In₅Ir in Pmma, #51 was studied in r2SCAN+rVV10, where its shear modulus of elasticity equals 28.4 GPa and its elastic modulus equals 76 GPa.
LiMoN2 in R3m was studied in r²SCAN, where its shear modulus of elasticity equals 80 GPa and its elastic modulus equals 208 GPa.
In₂Te₄V in P3̄m1, #164 was studied in HSE06, where its calculated energy gap equals 1.13 eV.
Within r²SCAN, a (101) slab of MoVZr in Imma, #74 is found to have an E_surf of 2.49 J/m2.
A (001) slab of Ba₄Nb₄O₁₁ in P4/mmm, #123 was studied in r²SCAN, where its work function φ equals 1.72 eV.
TiS in P-6m2 was studied in r2SCAN+DMFT at 600 K with a fixed double counting, paramagnetic, where its DMFT spectral gap in the paramagnetic state equals 0.0 eV, its DMFT mass enhancement equals 1.19, its equal-time local moment from DMFT equals 1.563 μ_B and its local magnetic moment at long times in dynamical mean-field theory equals 0.05 μ_B.
Mn2TiO6 in P-31m was studied in r2SCAN+U, where its net spin moment equals 0.00 Bohr magnetons per atom.
Within r²SCAN, perovskite H₃MgNa is found to have a mean atomic volume of 11.0 Å³ per atom. When it is measured, the volume is 11.38 Å³/atom (diffraction).
Ni₆SnTe₂ in I4mm, #107 was studied in r²SCAN (remark: the magnetic order is undecided), where its net spin moment equals 0.02 Bohr magnetons per atom.
ordered Cs₀.₇₅Na₀.₂₅Pb in Cmcm, #63 was studied in r²SCAN, where its density ρ equals 5.75 g/cm³, its energy relative to competing phases equals -18 meV per atom and its atomization energy per atom equals 2.20 eV atom⁻¹.
Within r²SCAN, a (010) slab of CuSnZr in Pnma, #62 is found to have an E_surf of 1.53 J/m2.
A (101̄0) slab of Fe₂Mn₃Si₃ in P6₃/mcm, #193 was studied in r²SCAN, where its work function φ equals 4.91 eV.
Within r²SCAN, Fe₂Ni₇ in P3̄1m, #162 is found to have a maximum on-site magnetic moment of 2.99 μ_B, a magnetization of 1.28 T, a magnitude of the spin polarization at the Fermi level of 65 % and a ferromagnetic stabilization energy relative to the lowest competing magnetic order of 34 meV per magnetic atom.
Within r2SCAN+rVV10, As₃Cd₃La in Ama2, #40 is found to have a shear modulus of elasticity of 29 GPa and an elastic modulus of 74 GPa.
Within r²SCAN, AlO₆Sc₃ in R3̄, #148 is found to have a strain at ultimate tensile strength (UTS) of 16 % and an ideal strength under tension parallel to c of 27.7 GPa.
Within r²SCAN, low-temperature Al₁₁Mn₄ (spin polarisation off) is found to have a shear modulus of elasticity of 95.4 GPa and an elastic modulus of 234 GPa.